Calculated properties

With DFT (PBEsol), we obtain for ordered Sc0.2In0.6Al0.2N (R3m) a computed band gap of 0.51 eV.

Calculations on Al2GaBN4 (Pm) with AFQMC yield a cohesive energy of 5.540 eV/atom.

Calculations on SnMnNa2Te4 (P-4) with DFT (PBEsol) yield a mean electron effective mass of 0.65 m_e.

With rev-vdW-DF2, we obtain for AuCs3Cl2 (I4/mmm) (remark: without LO-TO splitting) a highest zone-center phonon frequency of 118 cm-1.

With PET-OMAD-S (machine-learned potential), we obtain for HfS2 (Fd-3m) a volume of 22.1 Å³/atom.

With DFT (PBEsol), we obtain for PtPd6Ag (Fm-3m) a bulk modulus of 204 GPa.

Calculations on SnZrS4 (P2/m) with rev-vdW-DF2 yield a computed band gap of 0.00 eV.

Calculations on SiBr4 (I-42m) with HSE06+D3 yield a computed smallest direct gap of 5.762 eV.

Calculations on CsCl-type FeSi (at 6 GPa) with AM05 yield a density of states within about 0.2 eV of the Fermi level of 0.359 states/eV per atom and a mean Fermi velocity of 1.962 10⁵ m/s.

With r2SCAN meta-GGA, we obtain for PbB2SnO6 (R-3) a density of 6.076 g/cm³, a mean distance to the nearest neighbour of 1.564 Å, a lattice constant a of 4.980 Å, a lattice constant c of 16.93 Å and a mean distance from the Sn site to its 6 nearest neighbours of 2.055 Å.

With N12, we obtain for AgZnCsSe2 (Cmme) a bulk modulus of 17 GPa.

Calculations on ordered Ga0.25Al0.75Sb (Amm2) with r2SCAN meta-GGA (remark: doubtful) yield a mean lattice thermal conductivity at 300 K of 41.54 W/(m K) and a mean lattice thermal conductivity at 300 K with a single isotope of each element of 42.56 W/(m K).

Calculations on AgAuZrMg (F-43m) with mBEEF yield a formation energy of -0.53 eV/atom.

Calculations on AgLaRb2I6 (P-3m1) (lattice fixed to that of Cs2LaAgI6) with DFT (PBEsol) yield a mean electronic relative permittivity of 4.092, a long-wavelength refractive index (mean over directions) of 2.023 and a birefringence (extraordinary less ordinary index) of 0.044.

With DFT (PBEsol), we obtain for chalcopyrite CuBSe2 (I-42d) a computed band gap of 1.35 eV.

Calculations on Ga2Ag4La (I4/mmm) with r2SCAN+D3(BJ)-ATM+SOC yield a volume of 19.1 Å³/atom.

With rSCAN, we obtain for YLa2O3 (P-3m1) (-2.4% isotropic strain within the (0001) plane) a volume of 15.6 Å³/atom.

Calculations on MoZrTiSi6 (P2) with r2SCAN meta-GGA yield a formation energy of -0.47 eV/atom.

Calculations on cubic Laves phase Cr2Nb with HSEsol (remark: without LO-TO splitting) yield a highest zone-center phonon frequency of 423 cm-1.

Experiment gives MgSiO3 (Pnma) a volume of 8.13 Å³/atom (diffraction). With PET-MAD-S 1.6 (machine-learned potential), we obtain for bridgmanite (MgSiO3) a volume of 8.1 Å³/atom.

Calculations on ordered Sn0.1Si0.9 (Imm2) (lattice fixed to that of GeSi9) with LAK yield a computed band gap of 0.62 eV.

Calculations on AuAgRu4Y6 (I4/mmm) with PET-OMAD-S (machine-learned potential) yield a shear modulus (Hill average) of 37.01 GPa, a Young's modulus (Hill average) of 98.48 GPa, a highest zone-centre vibration of the computed cell of 210.7 cm⁻¹, an energy of mixing from Y3Ru2Au and Y3Ru2Ag in the P4/mmm structure of -2.054 meV/atom, a Poisson's ratio (Hill average) of 0.330 and a longitudinal speed of sound in a polycrystal of 4.139 km/s.

With MACE-MPA-0 (machine-learned potential), we obtain for B19 TiPd (Pmma) (remark: without LO-TO splitting) a highest zone-center phonon frequency of 215 cm-1.

Calculations on WNb2Si6 (C222) (lattice fixed to that of V2WSi6) with PET-MAD-S 1.6 (machine-learned potential) (remark: without LO-TO splitting) yield a highest zone-center phonon frequency of 483 cm-1.